Calculated properties

Mg2IrAl3 (R-3m); GGA-PBEsol; second-order elastic constant C33: 246.3 GPa; second-order elastic constant C44: 73.34 GPa; direction-averaged ω_p: 4.555 eV; ab-plane unscreened plasma frequency: 4.447 eV; intraband plasma energy for polarisation parallel to the c axis: 4.763 eV; direction-averaged resistivity scaling figure of merit (ρ_0λ): 16.50 10⁻¹⁶ Ω m²
CaLa2GeN (P4/mmm); HSE; second-order elastic constant C33: 129.6 GPa; second-order elastic constant C44: 49.23 GPa; Voigt-Reuss-Hill Poisson ratio ν_VRH: 0.225; isotropic aggregate V_P: 5.006 km/s; transverse acoustic velocity v_T in polycrystalline form: 2.981 km/s; elastic Debye temperature θ_D: 339.4 K
LaAlIn2O6 (R-3); GGA-PBEsol; second-order elastic constant C33: 203.5 GPa; second-order elastic constant C44: 46.81 GPa; Voigt-Reuss-Hill Poisson ratio ν_VRH: 0.297; isotropic aggregate V_P: 6.017 km/s; transverse acoustic velocity v_T in polycrystalline form: 3.235 km/s; elastic Debye temperature θ_D: 448.3 K
WC-type vanadium mononitride; GGA-PBEsol; second-order elastic constant C33: 953.4 GPa; second-order elastic constant C44: 296.8 GPa; max. Γ phonon freq. (computed cell): 687.7 1/cm; Voigt-Reuss-Hill Poisson ratio ν_VRH: 0.193; isotropic aggregate V_P: 10.68 km/s; transverse acoustic velocity v_T in polycrystalline form: 6.593 km/s [measured: VN (Fm-3m): Poisson's ratio 0.256 (film, VRH average of measured elastic constants)]
La2Cu2GeAl (P-6m2); GGA-PBEsol; second-order elastic constant C33: 75.05 GPa; second-order elastic constant C44: 30.84 GPa; direction-averaged ω_p: 3.183 eV; ab-plane unscreened plasma frequency: 3.646 eV; intraband plasma energy for polarisation parallel to the c axis: 1.949 eV; direction-averaged resistivity scaling figure of merit (ρ_0λ): 16.81 10⁻¹⁶ Ω m²
TaTiMoS6 (P3m1); rVV10; second-order elastic constant C33: 52.58 GPa; second-order elastic constant C44: 10.10 GPa; Voigt-Reuss-Hill Poisson ratio ν_VRH: 0.274
NaLiHfF6 (P312); GGA-PBEsol; second-order elastic constant C33: 91.65 GPa; second-order elastic constant C44: 33.53 GPa; Voigt-Reuss-Hill Poisson ratio ν_VRH: 0.272; isotropic aggregate V_P: 4.246 km/s; transverse acoustic velocity v_T in polycrystalline form: 2.376 km/s; elastic Debye temperature θ_D: 339.8 K
HfTiCu4Al2 (P-6m2); GGA-PBEsol; second-order elastic constant C33: 277.1 GPa; second-order elastic constant C44: 72.64 GPa; Voigt-Reuss-Hill Poisson ratio ν_VRH: 0.271; isotropic aggregate V_P: 5.664 km/s; transverse acoustic velocity v_T in polycrystalline form: 3.175 km/s; elastic Debye temperature θ_D: 434.1 K
Ta2V3Co (R-3m); GGA-PBEsol; second-order elastic constant C33: 379.7 GPa; second-order elastic constant C44: 88.54 GPa; Voigt-Reuss-Hill Poisson ratio ν_VRH: 0.326; isotropic aggregate V_P: 5.522 km/s; transverse acoustic velocity v_T in polycrystalline form: 2.809 km/s; elastic Debye temperature θ_D: 388.6 K
Mg2HfZn3 (P4/mmm); GGA-PBEsol; second-order elastic constant C33: 96.04 GPa; second-order elastic constant C44: 71.42 GPa; Voigt-Reuss-Hill Poisson ratio ν_VRH: 0.246; isotropic aggregate V_P: 4.393 km/s; transverse acoustic velocity v_T in polycrystalline form: 2.551 km/s; elastic Debye temperature θ_D: 327.3 K
Hf2PdAl3 (R-3m); GGA-PBEsol; second-order elastic constant C33: 271.4 GPa; second-order elastic constant C44: 79.20 GPa; direction-averaged ω_p: 3.603 eV; ab-plane unscreened plasma frequency: 3.360 eV; intraband plasma energy for polarisation parallel to the c axis: 4.047 eV; direction-averaged resistivity scaling figure of merit (ρ_0λ): 14.89 10⁻¹⁶ Ω m²
Zr3PtRh2Zn3 (P-62m); GGA-PBEsol; second-order elastic constant C33: 174.6 GPa; second-order elastic constant C44: 65.52 GPa; Voigt-Reuss-Hill Poisson ratio ν_VRH: 0.365; isotropic aggregate V_P: 4.795 km/s; transverse acoustic velocity v_T in polycrystalline form: 2.208 km/s; elastic Debye temperature θ_D: 290.4 K
V4MoAl (P4/mmm); GGA-PBEsol; second-order elastic constant C33: 275.6 GPa; second-order elastic constant C44: 39.71 GPa; direction-averaged ω_p: 3.887 eV; ab-plane unscreened plasma frequency: 4.144 eV; intraband plasma energy for polarisation parallel to the c axis: 3.313 eV; direction-averaged resistivity scaling figure of merit (ρ_0λ): 12.12 10⁻¹⁶ Ω m²
Ba2CuAgC (P4/mmm); GGA-PBEsol; second-order elastic constant C33: 161.6 GPa; second-order elastic constant C44: 15.06 GPa; direction-averaged ω_p: 3.024 eV; ab-plane unscreened plasma frequency: 2.700 eV; intraband plasma energy for polarisation parallel to the c axis: 3.585 eV; direction-averaged resistivity scaling figure of merit (ρ_0λ): 24.56 10⁻¹⁶ Ω m²
V2Co (I4/mcm); GGA-PBEsol; second-order elastic constant C33: 402.1 GPa; second-order elastic constant C44: 74.55 GPa; Voigt-Reuss-Hill Poisson ratio ν_VRH: 0.356; isotropic aggregate V_P: 6.627 km/s; transverse acoustic velocity v_T in polycrystalline form: 3.130 km/s; elastic Debye temperature θ_D: 455.4 K
Y2AlN3 (P-3m1), on the lattice of Sc2AlN3; GGA-PBEsol; second-order elastic constant C33: 593.8 GPa; second-order elastic constant C44: 231.8 GPa; Voigt-Reuss-Hill Poisson ratio ν_VRH: 0.292; isotropic aggregate V_P: 9.572 km/s; transverse acoustic velocity v_T in polycrystalline form: 5.190 km/s; elastic Debye temperature θ_D: 794.1 K